First-principles data

| Crystal | Space group | System | Functional | Remark | Result | experiment |
|---|---|---|---|---|---|---|
| AcPtSb | P2₁3 | - | HSE06 | - | calculated E_gap 0.21 eV | - |
| Ba₂NiTcO₆ | Fm3̄m | - | r2SCAN+U | - | ρ_calc 6.75 g/cm^3; E_hull (compound itself excluded from the hull) -15 meV atom⁻¹; DOS(E_F) 0.46 per eV per atom | - |
| K₂NiCl₆ | P6₃mc | - | HSE06 | - | calculated minimum direct band gap 1.91 eV | - |
| BeCN₂ | I4̄2d | start: r²SCAN | GW (G0W0 from r2SCAN) | - | calculated E_gap 7.24 eV | - |
| NaVWO₆ | Cm | - | DD-r2SCANH with spin-orbit coupling | - | calculated E_gap 5.61 eV | - |
| Nd₃Ru₄Os₂P₆ | I4̄m2 | - | r2SCAN | - | ΔE_f -1.02 eV atom⁻¹ | - |
| LiCaF₃ | Pnma | - | r2SCAN+rVV10 | - | volume per atom 10.7 Å³/atom | - |
| CaThF6 | P-6m2 | - | r2SCAN | - | volume per atom 12.9 Å³/atom | - |
| La₃ScSe₆ | R3̄c | - | r2SCAN+rVV10 | - | net spin moment 0.00 μB/atom | - |
| Tl₂Cu₃Pd₃O₈ | C2/c | - | a study of an altermagnet's splitting in HSE06 (with r2SCAN+rVV10's k-mesh correction) | from a coarse k-mesh | average altermagnetic spin splitting (HSE06) 0.094 eV | - |
| Eu₃Ag₂ | P4/mbm | - | r2SCAN | - | volume per atom 30.7 Å³/atom | volume = 32.32 Å³/atom (diffraction) |
| Na₃FeO₄ | P2/c | - | r2SCAN+U | - | calculated E_gap 1.41 eV | - |
| CoGaCrO₄ | Imma | - | r2SCAN | - | ΔE_f -1.98 eV atom⁻¹ | - |
| Zr₃Rh₂IrBi₃ | Imm2 | - | DD-r2SCANH with spin-orbit coupling | - | DD-r2SCANH minimum direct gap minus fundamental gap 0.00 eV | - |
| LiBe(CO3)F | Cc | - | HSE06 | - | net spin moment 0.00 μB/atom | - |
| PbFCl-type BaClF | - | - | PBE0 | - | calculated minimum direct band gap 7.59 eV; ρ_calc 4.50 g/cm^3; E_hull (compound itself excluded from the hull) -41 meV atom⁻¹ | density = 4.51 g/cm³ (tetragonal, 291 K) |